{"compound": "CuIn2", "space_group": "Amm2, #38", "system": "under 1 GPa pressure", "method": "PBEsol", "a-axis length [Å]": 4.195, "lattice constant b [Å]": 3.049, "c [Å]": 19.79, "mass density [g/cm^3]": 7.696, "⟨dNN⟩ [Å]": 2.730, "shortest In–neighbor distance in the first coordination shell [Å]": 2.599}
{"compound": "montroydite (HgO)", "method": "PBE+D3(BJ)", "a-axis length [Å]": 6.715, "lattice constant b [Å]": 5.574, "c [Å]": 3.620, "mass density [g/cm^3]": 10.62, "⟨dNN⟩ [Å]": 2.066, "experimental value": "a = 6.612, b = 5.52, c = 3.521 Å (on the paper's own axes), density = 11.14 g/cm³ (293 K, red form)"}
{"compound": "Ca2HfZrS6", "space_group": "R3", "system": "at 2 GPa", "method": "PBE", "a-axis length [Å]": 6.736, "c [Å]": 17.75, "mass density [g/cm^3]": 3.872, "⟨dNN⟩ [Å]": 2.585, "shortest Ca–neighbor distance in the first coordination shell [Å]": 2.701, "maximum distance from Ca to its first-shell neighbors [Å]": 2.881}
{"compound": "Ba2SrTi3O9", "space_group": "P3m1, #156", "system": "under uniaxial strain of +2% in the [1-100] direction", "method": "PBE", "a-axis length [Å]": 5.764, "c [Å]": 7.013, "mass density [g/cm^3]": 5.439, "⟨dNN⟩ [Å]": 2.052, "shortest Ti–neighbor distance in the first coordination shell [Å]": 1.828, "maximum distance from Ti to its first-shell neighbors [Å]": 1.934}
{"compound": "NaNiSi3O8", "space_group": "P-1, #2", "method": "PBE+U", "a-axis length [Å]": 7.311, "lattice constant b [Å]": 7.513, "c [Å]": 7.875}
{"compound": "Ti2NbVN4", "space_group": "C2/m, #12", "system": "(001) in-plane biaxial strain of +3.6%", "method": "PBEsol", "a-axis length [Å]": 10.28, "lattice constant b [Å]": 3.094, "c [Å]": 5.050, "mass density [g/cm^3]": 6.201, "⟨dNN⟩ [Å]": 2.069, "shortest Ti–neighbor distance in the first coordination shell [Å]": 2.023}
{"compound": "Na2PbGeO4", "space_group": "P-3m1, #164", "system": "under 4 GPa pressure", "method": "LDA", "a-axis length [Å]": 3.264, "c [Å]": 12.73, "mass density [g/cm^3]": 5.512, "⟨dNN⟩ [Å]": 2.102, "avg. NN distance at the Na site (2 neighbors) [Å]": 2.089}
{"compound": "Sc3InN4", "space_group": "Cmmm, #65", "system": "under uniaxial strain of +1% in the [001] direction", "method": "PBE", "a-axis length [Å]": 6.409, "lattice constant b [Å]": 9.130, "c [Å]": 3.263, "mass density [g/cm^3]": 5.318, "⟨dNN⟩ [Å]": 2.256, "shortest In–neighbor distance in the first coordination shell [Å]": 2.326}
{"compound": "PbCr2GeO6", "space_group": "P4mm", "method": "rev-vdW-DF2", "a-axis length [Å]": 3.701, "c [Å]": 9.123, "mass density [g/cm^3]": 6.377, "⟨dNN⟩ [Å]": 1.912}
{"compound": "CoAl3", "space_group": "Pm-3m, #221", "system": "under uniaxial strain of -1.2% in the [111] direction", "method": "PBEsol", "a-axis length [Å]": 3.756, "mass density [g/cm^3]": 4.383, "⟨dNN⟩ [Å]": 2.643, "shortest Co–neighbor distance in the first coordination shell [Å]": 2.643, "maximum distance from Co to its first-shell neighbors [Å]": 2.670, "average transverse strain [%]": 0.338}
{"compound": "HgZn3S3Se", "space_group": "P3m1", "system": "+3% uniaxial strain along [1-100]", "method": "PBEsol", "a-axis length [Å]": 3.986, "c [Å]": 12.89, "mass density [g/cm^3]": 5.472, "⟨dNN⟩ [Å]": 2.367, "shortest S–neighbor distance in the first coordination shell [Å]": 2.314, "maximum distance from S to its first-shell neighbors [Å]": 2.519}
{"compound": "SnSi2O6", "space_group": "C2, #5", "system": "under 4 GPa pressure", "method": "LDA", "a-axis length [Å]": 8.541, "lattice constant b [Å]": 4.607, "c [Å]": 5.520, "mass density [g/cm^3]": 4.143, "⟨dNN⟩ [Å]": 1.650, "shortest O–neighbor distance in the first coordination shell [Å]": 1.607}
{"compound": "Y6ScGaN8", "space_group": "C2/m, #12", "system": "under uniaxial strain of +0.5% in the [001] direction", "method": "PBE", "a-axis length [Å]": 22.09, "lattice constant b [Å]": 3.376, "c [Å]": 5.960, "mass density [g/cm^3]": 5.713, "⟨dNN⟩ [Å]": 2.358, "shortest Y–neighbor distance in the first coordination shell [Å]": 2.371}
{"compound": "MnFeNi6", "space_group": "P4/mmm, #123", "method": "PBE", "a-axis length [Å]": 3.557, "c [Å]": 7.111, "mass density [g/cm^3]": 8.542, "⟨dNN⟩ [Å]": 2.500, "shortest Ni–neighbor distance in the first coordination shell [Å]": 2.494, "maximum distance from Ni to its first-shell neighbors [Å]": 2.536}
{"compound": "WMoSe4", "space_group": "P-3m1, #164", "system": "(0001) in-plane biaxial strain of +1.5%", "method": "PBE+D3(BJ)", "a-axis length [Å]": 3.329, "c [Å]": 25.37, "mass density [g/cm^3]": 8.128, "⟨dNN⟩ [Å]": 2.542, "shortest W–neighbor distance in the first coordination shell [Å]": 2.545, "maximum distance from W to its first-shell neighbors [Å]": 2.545}
{"compound": "Co4CrSiO8", "space_group": "C2, #5", "method": "PBE+U", "a-axis length [Å]": 8.303, "lattice constant b [Å]": 8.318, "c [Å]": 5.876, "lattice angle β of the conventional cell [°]": 134.9}
{"compound": "BaCoOSe", "space_group": "Cmcm, #63", "method": "PBEsol", "a-axis length [Å]": 4.040, "lattice constant b [Å]": 12.80, "c [Å]": 6.098, "mass density [g/cm^3]": 6.134, "⟨dNN⟩ [Å]": 2.267, "shortest Se–neighbor distance in the first coordination shell [Å]": 2.395}
{"compound": "Mg2Zn3O5", "space_group": "Imm2, #44", "method": "PBEsol", "a-axis length [Å]": 3.233, "lattice constant b [Å]": 16.09, "c [Å]": 4.560, "mass density [g/cm^3]": 4.548, "⟨dNN⟩ [Å]": 1.970, "shortest Zn–neighbor distance in the first coordination shell [Å]": 1.970}
{"compound": "Mg2Si", "space_group": "Fm-3m", "method": "r²SCAN", "a-axis length [Å]": 6.328, "mass density [g/cm^3]": 2.010, "⟨dNN⟩ [Å]": 2.740, "experimental value": "a = 6.351 Å (β, cubic, precipitate phase in Al-Mg-Si alloys), density = 1.998 g/cm³ (antifluorite)"}
{"compound": "Pb2SeTe", "space_group": "R-3m", "method": "LDA", "a-axis length [Å]": 4.384, "c [Å]": 21.43, "mass density [g/cm^3]": 8.670, "⟨dNN⟩ [Å]": 3.065}
{"compound": "HfTaNbN3", "space_group": "Cm, #8", "method": "PBE", "a-axis length [Å]": 12.27, "lattice constant b [Å]": 3.029, "c [Å]": 7.644, "mass density [g/cm^3]": 12.40, "⟨dNN⟩ [Å]": 2.207, "lattice angle β of the conventional cell [°]": 111.3}
{"compound": "ZrTa2C3", "space_group": "C2/m, #12", "system": "Immm configuration", "method": "PBE", "a-axis length [Å]": 5.569, "lattice constant b [Å]": 9.644, "c [Å]": 3.213, "mass density [g/cm^3]": 11.52, "⟨dNN⟩ [Å]": 2.252}
{"compound": "CdZn2S2Se", "space_group": "P3m1, #156", "system": "(0001) in-plane biaxial strain of -2.4%", "method": "PBEsol", "a-axis length [Å]": 3.838, "c [Å]": 10.01, "mass density [g/cm^3]": 5.022, "⟨dNN⟩ [Å]": 2.371, "shortest S–neighbor distance in the first coordination shell [Å]": 2.316, "maximum distance from S to its first-shell neighbors [Å]": 2.491}
{"compound": "Zr3NbO8", "space_group": "Pmmm, #47", "method": "r²SCAN", "a-axis length [Å]": 3.585, "lattice constant b [Å]": 5.050, "c [Å]": 7.172, "mass density [g/cm^3]": 6.325, "⟨dNN⟩ [Å]": 2.180}